DFT results

Formula & Symmetry & Case & Functional & Result & measured \\
\hline
zinc-blende magnesium telluride & - & hafnium substituting for magnesium (Hf$_\text{Mg}$), 1/16 substitution & HSE06 & cell parameter a 6.477 Å; mean dopant-site bond length (CN = 4) 2.853 Å; relative variation of the volume per atom 0.636 % & - \\
ordered Mg$_{0.4}$Cd$_{0.6}$S$_{0.6}$Se$_{0.4}$ & Imm2, No. 44 & arsenic substituting for sulfur (As$_\text{S}$) (site 2 of 3), 1/9 substitution & r2SCAN & net spin magnetization integrated over the cell 1 μB; largest on-site spin moment 0.413 μB & - \\
Au$_{8}$Ir & I4/mmm, No. 139 & copper substituting for gold (Cu$_\text{Au}$) (next to 11 Au and 1 Ir), with 6.25% copper & r2SCAN+D3(BJ)-ATM+SOC & average DOS within approximately ±0.4 eV of the Fermi level 0.524 states/eV per atom & - \\
ordered ScTe$_{0.5}$S$_{0.5}$(11-20) slab & P6$_{3}$/mmc, No. 194 & thickness t = 9.5 Å & PBEsol & work function Φ 3.34 eV & - \\
Ta3Nb5C4 & P3m1 & W substituting for Ta (site 1 of 3), 1 in 12 & r2SCAN & cell parameter a 3.123 Å; lattice constant c 19.83 Å; mean dopant-site bond length (CN = 3) 2.144 Å; relative variation of the volume per atom -0.342 % & - \\
ordered CdSe$_{0.2}$Te$_{0.8}$(100) slab & I-4m2, No. 119 & thickness t = 9.1 Å & HSE03 & computed minimum direct energy gap 1.906 eV & bulk CdSe0.2Te0.8 (alloy, F-43m): band gap = 1.43 eV (photoluminescence) \\
Bi$_{6}$I$_{12}$PbPt & R-3, No. 148 & tellurium substituting for iodine (Te$_\text{I}$) (3-fold site), 1/24 substitution & rVV10 & substitution energy E$_{sub}$ 1.12 eV & - \\
Hg$_{5}$Se$_{7}$Zn$_{2}$ & P1, No. 1 & sulfur substituting for selenium (S$_\text{Se}$) (site 2 of 4), 1/14 substitution & r2SCAN & computed HOMO-LUMO energy gap ΔE$_{HL}$ 0.000 eV & - \\